First-principles data

Formula & Space group & Case & Method & Remark & Result & lab value \\
\hline
NbTa$_{3}$ & Cmmm, No. 65 & - & r2SCAN & - & near-Fermi-level density of states (DOS, window half-width ≈ 0.2 eV) 1.371 states/eV per atom; mean carrier speed at the Fermi energy 4.614 10⁵ m/s & - \\
WMo$_{3}$O$_{12}$ & Pm, No. 6 & +1.5% equibiaxial strain in (001) & LDA & - & m$_{h}$* (harmonic average over directions) 1.749 m_e & - \\
WNi$_{2}$RuSi$_{4}$ & Pm, No. 6 & at 6 gigapascals & r2SCAN & - & near-Fermi-level density of states (DOS, window half-width ≈ 0.2 eV) 0.339 states/eV per atom & - \\
TiPtPd$_{2}$Si$_{4}$ & Pm, No. 6 & - & PBEsol & - & a-axis length 5.540 angstrom; unit-cell parameter b 3.465 angstrom; lattice constant c 6.213 angstrom; density 7.911 g/cm^3; average distance from each atom to its closest neighbor 2.457 angstrom; angle β between the conventional lattice vectors a and c 90.16 degrees & - \\
Co2Bi2Cr2O9 & P21/c & - & PBE+U & - & cell volume per atom 14.2 A^3/atom & - \\
Ga$_{2}$S$_{2}$Te & I4$_{1}$md, No. 109 & - & HSE06@PBE & - & computed band-gap energy 2.88 eV & - \\
K4ZnSbAs & R3m & - & PBE & - & cell volume per atom 40.7 A^3/atom & - \\
SiSn & C2/c & +0.5% biaxial strain in the (001) plane & r2SCAN & - & cell volume per atom 27.0 A^3/atom & - \\
NbMoS$_{2}$Se$_{2}$ & Pm, No. 6 & - & PBE+D3(BJ) & - & mean Nb-site bond distance (CN = 6) 2.526 angstrom & - \\
PbGe$_{2}$C$_{3}$ & P3m1, No. 156 & - & PBE & - & m$_{h}$* (harmonic average over directions) 0.276 m_e; G$_{H}$ 100.2 GPa; Young's modulus (Voigt–Reuss–Hill average) 237.8 GPa; elastic modulus C$_{11}$ 270.6 GPa; elastic modulus C$_{12}$ 58.84 GPa & - \\
BN & P6$_{3}$/mmc, No. 194 & - & r²SCAN+rVV10 & without LO-TO splitting & highest-frequency Γ mode without LO–TO splitting 1376 cm⁻¹ & highest zone-centre phonon 1370 cm⁻¹ (hexagonal, Lorentz oscillator parameters from literature infrared data) \\
Pb4Sn2S4TeSe & Amm2 & -0.5% biaxial strain in the (001) plane & PBE & - & m$_{h}$* (harmonic average over directions) 0.523 m_e; strain-induced change in total energy 0.313 meV/atom; mean in-plane stress (negative in compression) -0.340 GPa & - \\
MgCdZn$_{2}$Te$_{4}$ & Cm, No. 8 & +0.75% equibiaxial strain in (001) & r2SCAN & - & strain-induced change in total energy 0.622 meV/atom; mean in-plane stress (negative in compression) 0.463 GPa & - \\
In$_{4}$Cl$_{3}$Br & P4/mmm, No. 123 & at the lattice parameters of Ag$_{4}$Cl$_{3}$Br & PBEsol & - & average distance from each atom to its closest neighbor 2.909 angstrom; mean first-shell distance ⟨R⟩ for the In site 3.050 angstrom & - \\
Li$_{2}$FeNiO$_{4}$ & I-4m2, No. 119 & - & vdW-DF-cx & - & net magnetic moment μ 0.42 Bohr magnetons per atom & - \\
AlGaPAs & Pmc2$_{1}$, No. 26 & shear strain of +1.2% between the [001] and [010] directions & LAK & - & m$_{h}$* (harmonic average over directions) 0.331 m_e & - \\
K2Ag2SiGeO6 & C2 & - & PBE & doubtful: it includes the strain energy of another functional's geometry & enthalpy of formation -1.51 eV/atom & - \\
bct Sn & I4/mmm & - & PBEsol & - & density 7.532 g/cm^3; average distance from each atom to its closest neighbor 3.253 angstrom; a-axis length 3.917 angstrom; lattice constant c 3.412 angstrom; mean Sn-site bond distance (CN = 14) 3.465 angstrom & a = 3.182, c = 5.831 Å (diffraction); Sn (white tin, I41/amd): density 7.3 g/cm³ (293 K) \\
Fe$_{5}$Co$_{2}$PdNi$_{2}$ & P4/mmm, No. 123 & at 2 gigapascals & PBE & - & dilatation ΔV/V -1.057 % & - \\
BAl2NP2 & P3m1 & - & PBE & - & B$_{0}$ 109 GPa & - \\
InGaS2 & R3m & +2% biaxial strain in the (0001) plane & GW (G0W0 from PBE) & - & computed minimum direct band gap 1.385 eV & - \\
Hg$_{2}$SnSe$_{2}$Te & P3m1, No. 156 & at 1.5 gigapascals & PBE & - & cell volume per atom 26.0 A^3/atom & - \\
Mn$_{2}$Sb & P4/nmm, No. 129 & AFM stacking of FM (100) layers & PBE & - & near-Fermi-level density of states (DOS, window half-width ≈ 0.2 eV) 0.928 states/eV per atom; highest spin magnetic moment among all atomic sites 2.734 μB & Mn2Sb (Cu2Sb type, P4/nmm): ordered moment 2.1 μB (for Mn, Mn1 site, antiparallel to Mn2) \\
Ni3Sn2Bi2 & C2/m & -3% biaxial strain in the (010) plane, other dimensions held & PBEsol & - & average distance from each atom to its closest neighbor 2.582 angstrom; minimum first-shell coordination distance d$_{min}$ of Bi 2.529 angstrom; longest Bi–X distance (X = first-shell neighbor) 2.724 angstrom & - \\
Sc$_{2}$AlGaSiO$_{8}$ & Cm, No. 8 & +1% equibiaxial strain in (010) & r²SCAN+D3(BJ) & - & computed band-gap energy 4.12 eV & - \\
Rb4AgInH8 & Cmmm & - & PET-OMAD-S (machine-learned potential) & without LO-TO splitting & highest-frequency Γ mode without LO–TO splitting 1622 cm⁻¹ & - \\
InCu7O4 & C2/m & +3.6% biaxial strain in the (001) plane & mBJ & doubtful & electron effective mass m* 0.57 m_e & - \\
CrSBr & - & free-standing 2D crystal, +2.4% in-plane uniaxial strain perpendicular to the shortest lattice vector, other dimensions fixed & MS2 & - & highest spin magnetic moment among all atomic sites 2.763 μB & - \\
Cd$_{2}$Hg$_{2}$SeTe$_{3}$ & R3m, No. 160 & - & PBE & - & computed band-gap energy 0.00 eV & - \\
La2NiTiO6 & Fm-3m & - & vdW-DF-C09 & - & net magnetic moment μ 0.20 Bohr magnetons per atom & - \\
In$_{2}$SeS & - & free-standing 2D crystal & PBEsol+SOC & doubtful & CBM depth below vacuum 4.42 eV & - \\
Ruddlesden-Popper Sr$_{2}$HfO$_{4}$ & - & - & SCAN & - & m$_{h}$* (harmonic average over directions) 1.513 m_e & - \\